Simulation summary

Calculations on B11 TiAg with PBEsol yield a cell volume per atom of 16.6 Å3/atom. Measurements on TiAg (P4/mmm) find a volume of 17.17 Å³/atom (diffraction).